Calculated properties

formula  symmetry  functional  atomic volume [A^3/atom]  experiment
O3-NaRhO2  -  HSE06 hybrid DFT  10.7  volume = 10.75 Å³/atom (diffraction)
tetragonal ZrVO  P4/nmm, tetragonal  r2SCAN meta-GGA  12.7  -
orthorhombic InS  -  r2SCAN+rVV10  23.8  volume = 23.29 Å³/atom (diffraction)
tetragonal LiAgB2S4  I-4, tetragonal  r2SCAN meta-GGA  15.5  -